copper gallium telluride (CuGaTe₂) in R3m, rhombohedral was studied in GGA-PBE, where its formation energy from the elements equals -0.17 eV per atom. Experimentally, CuGaTe2 (I-42d) has a formation enthalpy of -168.2 kJ/mol, or -0.4358 eV/atom.
GeSi₂O₆ in C2, monoclinic (-0.8% biaxial strain in the (001) plane) was studied in rigid-ion Morse (force field), where its average volume per atom equals 13.5 Å³ per atom.
TaNb3CN3 in R3m was studied in MACE-MPA-0 (machine-learned potential), where its softest optical mode frequency at q = 0 (negative if unstable) equals 41.16 cm^-1.
Fe₈Co₅Pd₃ in Cmm2, orthorhombic was studied in EAM (force field) (remark: doubtful: it relaxed to a cell whose proportions differ from the given one's by over 8%), where its average volume per atom equals 12.0 Å³ per atom.
Within GGA-PBEsol, PbGe₄SiN₈ in C2/m, monoclinic is found to have a calculated lowest direct bandgap of 0.408 eV.
Li₈TiO₆ in P6₃cm, hexagonal was studied in rigid-ion Morse (force field), where its average volume per atom equals 9.8 Å³ per atom.
Ru7B3 in P63mc was studied in LDA, where its DOS within ~0.4 eV of EF equals 0.868 states/eV per atom.
willemite-II silicon nitride in I4̄3d, cubic (-1.5% uniaxial strain along [001]) was studied in MACE-MPA-0 (machine-learned potential), where its average volume per atom equals 9.7 Å³ per atom. In experiments on unstrained Si3N4 (P63/m), the volume is 10.40 Å³/atom (295 K, diffraction).
Within r²SCAN, hafnium silicate (HfSiO₄) in Pmc2₁, orthorhombic (remark: doubtful) is found to have a hole effective mass (harmonic mean over directions) of 2.232 mₑ.
FeCoNi in P2/m, monoclinic was studied in GGA-PBE, where its net magnetic moment μ equals 1.64 μ_B/atom. In the lab, Fe0.3333Co0.3333Ni0.3333 (alloy, Fm-3m) shows a saturation moment per atom of 1.7 μB (5 K, SQUID magnetometry).
Ge₂ScInS₅ in P3m1, trigonal was studied in rVV10, where its average volume per atom equals 22.5 Å³ per atom.
PdFe₂ in C2/m, monoclinic was studied in revTPSS (remark: not the ground state), where its DOS within ~0.4 eV of EF equals 1.008 states/eV per atom and its max. atomic spin moment ms equals 2.377 Bohr magnetons.
Within PET-MAD-S 1.6 (machine-learned potential), HfNbAlC in P3̄m1, trigonal (P-3m1 order with 17% unlike pairs) is found to have a B0 of 148 GPa.
cadmium chloride (CdCl₂) in Pbcn, orthorhombic was studied in r²SCAN, where its density equals 4.114 g/cm^3, its average nearest-neighbour interatomic distance equals 2.622 angstrom, its a-axis lattice constant equals 6.008 angstrom, its cell parameter along the b axis equals 7.452 angstrom, its c lattice constant equals 6.611 angstrom and its minimum nearest-neighbour distance for Cd equals 2.622 angstrom. Measurements on CdCl2 (rhombohedral, R-3m) find a density of 4.08 g/cm³ (298 K).
Within GGA-PBEsol, bcc platinum (remark: doubtful: it includes the strain energy of another functional's geometry) is found to have an E − E_fcc of 121.8 meV atom⁻¹.
Within r²SCAN+rVV10, TaIrS₄ in P2/m, monoclinic is found to have a DOS within ~0.2 eV of EF of 0.213 states/eV per atom.